[MACE-MPA-0 (machine-learned potential)] matlockite-type lanthanum oxide chloride: heat of formation = -3.33 eV per atom [measured: formation enthalpy = -1014 kJ/mol (powder, average of published experimental values)]